DFT results

ordered Ba$_{0.5}$Sr$_{1.5}$ScGaO$_{5}$ in Ama2, no. 40 by DFT (r2SCAN) → r2SCAN-calculated ε$_{inf}$ 3.53
CuAu-ordered CuInS$_{2}$ in P$\bar{4}$m2, no. 115 by hybrid DFT (HSE06) → ΔE$_{f}$ -0.64 eV per atom; vs expt.: CuInS2 (I-42d): formation enthalpy -222 kJ/mol (give or take 0.034, from 902 to 1,110 K, by Knudsen-cell mass spectrometry)
AlCrP$_{2}$O$_{2}$N$_{4}$ in Pmc2$_{1}$, no. 26, temperature: 300, grain: 20 by DFT (r2SCAN) → 4-phonon to total scattering rate ratio for heat-carrying modes (phonon BTE, r2SCAN, 300 K) 1.9 %, cutoff MFP giving half of the total lattice thermal conductivity at room temperature by the BTE with the r2SCAN meta-GGA 134.1 nm
YRuO$_{4}$ (yttrium ruthenium oxide) in P2$_{1}$/c, no. 14 by r2SCAN, with HSE06's ε∞ → top of the phonon spectrum at Γ with the LO–TO correction applied 779 cm^-1, static birefringence 0.36
V$_{2}$MoSi (vanadium molybdenum silicide) in P4$_{2}$/mmc, no. 131 by DFT (r2SCAN) → mass per unit volume 6.99 g/cm³, energy relative to competing phases 30 meV/atom, cohesion energy 5.40 eV per atom, total DOS at the Fermi energy 0.46 per eV per atom
K$_{2}$MgTe$_{2}$ (potassium magnesium telluride) in Cmc2$_{1}$, no. 36 by r2SCAN+rVV10 → total magnetic moment per atom 0.00 μB per atom
YIn$_{7}$N$_{8}$ (yttrium indium nitride) in P3m1, no. 156, temperature: 300, grain: 20 by r2SCAN+rVV10 → r2SCAN Boltzmann-transport lattice thermal conductivity κ$_{l}$ along the best-conducting direction at room temperature 54.91 W/(m K), directionally averaged lattice thermal conductivity κ$_{l}$ at room temperature for a monoisotopic composition (Peierls–Boltzmann equation, r2SCAN) 49.85 W/(m K), 4-phonon to total scattering rate ratio for heat-carrying modes (phonon BTE, r2SCAN, 300 K) 6.0 %, cutoff MFP giving half of the total lattice thermal conductivity at room temperature by the BTE with the r2SCAN meta-GGA 150.3 nm, r2SCAN phonon thermal conductivity in the a direction at room temperature from Boltzmann transport theory 46.54 W/(m K), b-axis lattice thermal conductivity at room temperature from the Boltzmann transport equation with r2SCAN 46.54 W/(m K)
Ti$_{4}$Be$_{2}$C$_{5}$ (titanium beryllium carbide) in P$\bar{3}$m1, no. 164 by DFT (r2SCAN) → ΔE$_{f}$ -0.79 eV per atom